DFT results

| formula | space group | system | theory | result | experiment |
|---|---|---|---|---|---|
| Cu2HgSiS2TeSe | P1 | -4.5% biaxial strain in the (001) plane, other dimensions held | r2SCANh | calculated minimum direct energy gap 1.469 eV | - |
| InSbSe | Cm | - | LAK | calculated minimum direct energy gap 1.692 eV | - |
| rhombohedral CrF6 | R-3 | (11-20) biaxial strain, ε = +0.75% | rev-vdW-DF2 | calculated minimum direct energy gap 1.803 eV | - |
| rhombohedral Bi2Se2Te | R3m | (0001)-plane biaxial strain: +3%, cell clamped out of plane | HSE06+D3 | calculated minimum direct energy gap 0.823 eV; E_strain 15.67 meV per atom; mean in-plane stress (negative in compression) 2.602 GPa | unstrained Bi2Se2Te (alloy, R-3m): band gap = 0.25 eV (ARPES at 10-80 K) |
| Na4Al4As3P | P1 | on the lattice of Na4In4As3P | sX-LDA | calculated minimum direct energy gap 0.846 eV | - |
| orthorhombic TiAg2S3 | Cmc21 | at the lattice parameters of Ag2GeS3 | HSE06 hybrid DFT | calculated minimum direct energy gap 1.693 eV | - |
| monoclinic C14H18Au2Cl4N2 | C2/m | (001)-plane biaxial strain: +1.5%, cell clamped out of plane | HSE06+D3 | calculated minimum direct energy gap 2.823 eV; E_strain 0.149 meV per atom; mean in-plane stress (negative in compression) 0.380 GPa | - |
| LiCuGa2Se2S2 | C2 | - | r2SCAN meta-GGA | calculated minimum direct energy gap 1.727 eV | - |
| orthorhombic YAgS2 | Amm2 | - | TASK | calculated minimum direct energy gap 2.719 eV | - |
| monoclinic C2H6Cd | P21/c | +6.75% shear deformation between [010] and [100] | HSE06+D3 | calculated minimum direct energy gap 4.994 eV; E_strain 0.522 meV per atom; shear stress σ_s 0.250 GPa | - |
| trigonal Ag2CaS2 | P-3m1 | pressure: 20 GPa | WC+SOC | calculated minimum direct energy gap 0.958 eV | - |
| rhombohedral CaSiF6 | R-3 | uniaxial ε_[0001] = +2%, ε_⊥ = 0 | DFT (PBEsol) | calculated minimum direct energy gap 7.596 eV | - |
| trigonal GaIn7Se4S4 | P3m1 | - | rev-vdW-DF2 | calculated minimum direct energy gap 0.427 eV | - |
| chalcopyrite ZnGeAs2 | I-42d | (100) biaxial strain, ε = +2% | HSE06 hybrid DFT | calculated minimum direct energy gap 0.787 eV; E_strain 6.034 meV per atom; mean in-plane stress (negative in compression) 2.140 GPa | unstrained ZnGeAs2 (I-42d): band gap = 1.15 eV |
| C7H5Br2NO2 | P-1 | +1% uniaxial strain along [010] | M05-2X | calculated minimum direct energy gap 6.493 eV | - |
| hexagonal BeSe | P63/mmc | - | DFT-LDA | calculated minimum direct energy gap 2.425 eV | BeSe (zincblende, F-43m): smallest direct gap = 5.5 eV (direct gap at zone centre) |